| compound | space group | case | theory | remark | result | observed |
|---|---|---|---|---|---|---|
| FeNiB2 | - | (010) film, about 7 Å thick (on the ordered crystal's own axes) | PBE | - | density of states within about 0.2 eV of the Fermi level 0.546 states/eV per atom; spin polarisation near the Fermi level -16.07 %; largest spin moment on one atom 2.180 μB | - |
| Hf₃TiC₄ | No. 65 | neutral hafnium vacancy (site 1 of 2), 32-atom simulation cell, with respect to the elemental phases | PBE | - | defect formation energy 9.2 eV | - |
| GaAlInN₃ | No. 156 | - | PBEsol | - | lattice constant a 3.046 Å; lattice constant c 7.530 Å | - |
| Fe₂PtNi₉ | No. 65 | - | PBEsol | - | spin polarisation near the Fermi level -50.51 %; largest spin moment on one atom 2.825 μB | - |
| wurtzite GaAs | P63mc | (11-20) surface, 8.1 Å film | PBE | - | ionization energy 5.2 eV | GaAs (F-43m): ionisation energy = 5.5 eV (sum of gap and electron affinity) |
| TaNb5N6 | P-6m2 | Ti substituting for Nb (site 2 of 3), 20% Ti | optB88-vdW | - | density of states within about 0.4 eV of the Fermi level 0.308 states/eV per atom | - |
| Pd₂InSb | No. 31 | - | PET-OMat-S (machine-learned potential) | - | energy of formation -0.5 eV/atom | - |
| LaRu2As2 | I4/mmm | (100) surface, 6.3 Å film | PBE | - | density of states within about 0.2 eV of the Fermi level 0.749 states/eV per atom | - |
| Hf₂ZrC₃ | No. 164 | (10-10)-oriented surface, 5.7 Å slab | PBEsol | - | mean distance to the nearest neighbour 2.126 Å; distance between the film's outermost nuclei 4.321 Å; shortest distance between two atoms 2.122 Å | - |
| SiO2 | P6222 | - | SevenNet-l3i5 (machine-learned potential) | - | volume 14 Å³/atom | volume = 13.23 Å³/atom (diffraction) |
| K₂SnTe₃ | No. 64 | (001)-oriented surface, 8.8 Å slab | PBE | - | electron affinity 4.0 eV | - |
| L12 Ni₃Fe | No. 221 | - | PBE | - | lattice constant a 3.543 Å; density 8.656 g/cm³; mean distance to the nearest neighbour 2.506 Å; mean distance from Ni to its 12 nearest neighbours 2.506 Å | a = 3.55 Å (cP4) |
| BiFe₂AlO₆ | No. 146 | neutral iron interstitial, periodic cell with 40 atoms | PBE | doubtful: the moment doesn't fit the electron count, so bands are partly filled on this k-mesh | net spin moment of the cell 2.426 μB; largest spin moment on one atom 3.717 μB | - |
| TaNbS₄ | No. 10 | - | r2SCAN | - | density of states within about 0.4 eV of the Fermi level 0.482 states/eV per atom | - |
| zinc-blende AlAs | No. 216 | (110)-oriented surface, 4.1 Å slab | PBE | - | mean distance to the nearest neighbour 2.414 Å; distance between the film's outermost nuclei 2.484 Å; shortest distance between two atoms 2.414 Å | - |
| wurtzite CdTe | No. 186 | - | PET-MAD-S 1.6 (machine-learned potential) | - | volume 35 Å³/atom | CdTe (F-43m): volume = 34.01 Å³/atom (diffraction) |